Calculated properties

MnBr2 (manganese(II) bromide) (space group P-3m1, no. 164); B3LYP (remark: it relaxed far from the starting structure); a-axis length 3.964 Å; lattice parameter c 10.912 Å [measured: a = 3.869 Å (CdI2 type)]
C14 HfAl2; DFT (LDA); a-axis length 5.166 Å; lattice parameter c 8.546 Å [measured: a = 5.244 Å (MgZn2 type (C14))]
antifluorite magnesium germanide (space group Fm-3m, no. 225); r²SCAN+rVV10; a-axis length 6.352 Å [measured: a = 6.39 Å]
La3LuSe6 (space group Pnnm, no. 58); DFT-HSE06; a-axis length 14.728 Å; b-axis lattice constant 17.733 Å; lattice parameter c 4.178 Å [measured: a = 14.62, b = 17.574, c = 4.154 Å (single crystal, 193 K, single-crystal X-ray diffraction, on the paper's own axes)]